{"compound": "Sn2H4O2SSe", "space_group": "Pc", "method": "optB88-vdW", "remark": "doubtful: it includes the strain energy of another functional's geometry", "formation energy per atom [eV per atom]": -0.27}
{"compound": "FeIr6Cu", "space_group": "P4/mmm", "system": "-3.6% uniaxial strain along [110]", "method": "GGA-PBEsol", "net spin moment [Bohr magnetons per atom]": 0.34}
{"compound": "In3KSb2Te2", "space_group": "P-4m2, #115", "method": "r²SCAN", "V/N [Å3/atom]": 39.7}
{"compound": "hexagonal Pd2Si", "system": "biaxial ε∥ = -3%, (11-20) plane", "observed": "unstrained Pd2Si (Fe2P type, P-62m): a = 6.5 Å; unstrained Pd2Si (P-62m): density = 9.59 g/cm³", "method": "r²SCAN", "lattice parameter along the a axis [Å]": 6.408, "c-axis lattice parameter [Å]": 3.396, "crystallographic density Dx [g/cm³]": 9.579, "mean distance to the closest neighbouring atom [Å]": 2.436, "shortest Pd–neighbor distance in the first coordination shell [Å]": 2.389, "maximum first-shell bond length around palladium [Å]": 2.851}
{"compound": "KMg4PAs2", "space_group": "P4/mmm", "system": "at 3 GPa", "method": "HSE", "computed electronic band gap [eV]": 1.58}
{"compound": "PdCo2Mn", "space_group": "P3m1, #156", "method": "PET-OMat-S (machine-learned potential)", "B0 [GPa]": 102}
{"compound": "H4MnO2F2", "space_group": "C2/m, #12", "system": "lattice parameters set to H4CuO2F2 values", "method": "LDA+U", "net spin moment [Bohr magnetons per atom]": 0.56}
{"compound": "VZr3S3Se5", "space_group": "P3m1, #156", "method": "HSE06+D3(BJ)", "computed electronic band gap [eV]": 0.00}
{"compound": "Fe8Ag", "space_group": "I4/mmm", "method": "EAM (force field)", "V/N [Å3/atom]": 12.3}
{"compound": "Tl3Ti2", "space_group": "Fdd2, #43", "system": "sheared by +2.4% between the [001] and [010] axes", "method": "SevenNet-l3i5 (machine-learned potential)", "strain energy [meV atom⁻¹]": 0.605, "shear component of the stress tensor [GPa]": 0.367}
{"compound": "CsPdO6Br", "space_group": "P312", "method": "SevenNet-l3i5 (machine-learned potential)", "softest optical mode frequency at q = 0 (negative if unstable) [1/cm]": 41.68}
{"compound": "Al2Sc4O", "space_group": "I4/mmm, #139", "method": "OFR2", "remark": "doubtful: the average over energy may be far from the value at the Fermi level itself, and can even change the other way", "density of states within about 0.2 eV of the Fermi energy [states/eV per atom]": 0.466}
{"compound": "Ba3Bi2O7", "space_group": "I4/mmm", "method": "WC", "computed electronic band gap [eV]": 0.00}
{"compound": "Hf", "space_group": "R-3m", "observed": "Hf (P63/mmc): volume = 22.38 Å³/atom (diffraction)", "method": "r2SCAN-L", "V/N [Å3/atom]": 22.4}
{"compound": "PbRbI3", "space_group": "R-3c, #167", "method": "r²SCAN", "remark": "doubtful: the result may have an error that comes from the set-up or the analysis", "electron effective mass [m_0]": 0.29}
{"compound": "AlInMn2", "space_group": "P4/mmm, #123", "method": "HSE", "remark": "doubtful: it includes the strain energy of another functional's geometry", "formation energy per atom [eV per atom]": 0.15}